Calculated properties

## barium tantalum oxide Ba2Ta2O7 in C2/m, neutral vacant O site (VO) (site 3 of 3), 33-atom simulation cell
HSE06 hybrid DFT results
calculated largest energy gap near the Fermi level: 3.257 eV
calculated HOMO-LUMO gap: 2.669 eV

## tantalum platinum telluride TaPtTe5 in P21/m, neutral vacant Te site (VTe) (2-fold site), 28-atom simulation cell
DFT-LDA results
DOS near EF (about ±0.4 eV): 0.363 states/eV per atom

## Ta3Mo5 in R3m, neutral Ta vacancy (next to 4 Mo and 4 Ta), 32-atom cell, Ta-rich
SG4 results
defect formation energy: 3.62 eV

## NpAsS in P4/nmm
HSE06 hybrid DFT results
magnetic moment: 1.28 μ_B/atom

## VMoO5 in P4/n
HSE06+D3 results
calculated largest energy gap near the Fermi level: 2.473 eV
calculated HOMO-LUMO gap: 2.473 eV
highest spin moment of any atom: 1.013 Bohr magnetons
measured: optical gap 0.9 eV (direct allowed extrapolation, lower of two edges, photoacoustic spectroscopy), ordered moment 0.41 μB (for V, 2 K, neutron powder diffraction)

## Ca-Zn compound CaZn in R-3m, (11-20)-oriented surface, film thickness 10.9 Å
HSEsol results
work function φ: 3.25 eV

## Ca5LaAg4Ga2 in I4mm, far pair
GGA-PBEsol results
DOS near EF (about ±0.4 eV): 0.661 states/eV per atom

## WCrB in Pnma, neutral W vacancy, 24-atom cell, from the pure elements
GGA-PBEsol results
defect formation energy: 3.46 eV